DFT results

chalcopyrite CuAlS₂, -0.5% biaxial strain in the (001) plane by PET-MAD-S 1.6 (machine-learned potential) -> V/N 18 Å3/atom; vs measured: unstrained CuAlS2 (I-42d): volume = 18.57 Å³/atom (diffraction)
Cd1 In2 O4 [R3m] by HSE -> V/N 14 Å3/atom; vs measured: Cd1 In2 O4 (Fd-3m): volume = 13.75 Å³/atom (diffraction)
SrSbAsO6 [P-31c] by GGA-PBEsol -> electron effective mass 0.41 m_e
CdGe2Br6 [C2/m] by rev-vdW-DF2 -> theoretical direct gap E_g,dir 2.542 eV
C5H8Cl8Nb2O5 [P21/c] by PET-OMat-S+D3(BJ) (machine-learned potential) -> V/N 16 Å3/atom; vs measured: volume = 15.98 Å³/atom (173 K, diffraction)
Ga1 Ge1 Mo3 Nb3 [R3] by PET-OMAD-S (machine-learned potential) -> lowest zone-center optical phonon frequency (negative if imaginary) 125.1 cm-1
Cd2 Ge8 S5 Se1 Te4 [Cm] by GGA-PBEsol -> formation energy -0.2 eV atom⁻¹
C₅H₁₄ClN₃ [P2₁/c], at 6 GPa by HSE06+D3 -> theoretical band gap 5.8 eV
CrFe5Zn2 [I4/mmm] by PET-OMat-S (machine-learned potential) -> formation energy 0.1 eV atom⁻¹
Sc4 Se1 [Cmce] by LDA -> electronic density of states near the Fermi level (within about 0.2 eV) 1.449 states/eV per atom
Ga1 N2 Ni1 Ti4 [P6̄m2], -0.5% uniaxial strain along [1-100] by LDA -> electronic density of states near the Fermi level (within about 0.2 eV) 0.743 states/eV per atom
Mg1 Nd1 O1 P1 [R3̄m] by MACE-MPA-0 (machine-learned potential) -> arithmetic mean of the Voigt and Reuss shear moduli 51.06 GPa, E_Hill 128.5 GPa, elastic modulus C11 140.0 GPa, elastic modulus C12 60.40 GPa, elastic modulus C13 55.13 GPa, elastic modulus C33 182.2 GPa
C₁₈H₁₂P₄ [P1̄] by r²SCAN+D3(BJ) -> electron effective mass 1.17 m_e
Co1 Fe1 Ni2 [I4/mmm] by r²SCAN -> net spin moment 1.5 μ_B/atom
Al2 Cd1 Zr1 [P4/mmm] by GGA-PBEsol -> formation energy -0.4 eV atom⁻¹
La2 S7 Zr2 [Fd3̄m] by HSE -> theoretical direct gap E_g,dir 2.311 eV